{"formula": "RbLaS2", "sg": "R-3m", "case": "start: r²SCAN", "xc": "GW (G0W0 from r2SCAN)", "calculated band gap [eV]": 4.09, "measured": "RbLaS2 (R-3m): band gap = 3.84 eV (doped, band edge in photoluminescence excitation)"}
{"formula": "chalcopyrite cadmium silicon arsenide", "xc": "HSE06", "calculated band gap [eV]": 1.43, "measured": "band gap = 1.55 eV (chalcopyrite, at Γ)"}
{"formula": "Hf3GeO8", "sg": "I-42m", "xc": "r2SCAN", "calculated band gap [eV]": 5.22}
{"formula": "BaSnS3", "sg": "P2_1/c", "xc": "HSE06", "calculated band gap [eV]": 3.15}
{"formula": "La3GaSe2", "sg": "Immm", "xc": "r2SCAN+rVV10", "calculated band gap [eV]": 0.00}
{"formula": "zinc blende GeSi", "sg": "F-43m", "xc": "evGW0", "calculated band gap [eV]": 1.30, "measured": "Si0.5Ge0.5 (alloy, amorphous): optical gap = 1.43 eV (film, hydrogenated a-Si,Ge:H, about 50 at.% Ge, magnetron sputtered, Tauc plot)"}
{"formula": "MgWRh2", "sg": "Fm-3m", "xc": "r2SCAN", "calculated band gap [eV]": 0.00}
{"formula": "half-Heusler ScPtSb", "sg": "F-43m", "xc": "DD-RSH-CAM with spin-orbit coupling", "calculated band gap [eV]": 0.61}
{"formula": "La9In3O2", "sg": "P-3m1", "xc": "r2SCAN", "calculated band gap [eV]": 0.00}
{"formula": "BaGeS3", "sg": "P2_1/c", "xc": "HSE06", "calculated band gap [eV]": 3.46}
{"formula": "Cs3Rb(SeO3)2", "sg": "P-3m1", "xc": "HSE06", "calculated band gap [eV]": 5.54}
{"formula": "2H-CuScO2", "sg": "P63/mmc", "xc": "an optimally tuned hybrid with spin-orbit coupling", "calculated band gap [eV]": 4.25, "measured": "CuScO2 (phase not stated): optical gap = 3.3 eV"}
{"formula": "pyrochlore bismuth platinate", "xc": "HSE06 with spin-orbit coupling", "calculated band gap [eV]": 1.83}
{"formula": "Mg2ZnSe2S", "sg": "Cmc21", "xc": "HSE06", "calculated band gap [eV]": 3.54}
{"formula": "Cd4Te2SeS", "sg": "I-42m", "xc": "HSE06", "calculated band gap [eV]": 1.34}
{"formula": "Ti2Ni2Si3", "sg": "Cmcm", "xc": "r2SCAN", "calculated band gap [eV]": 0.00}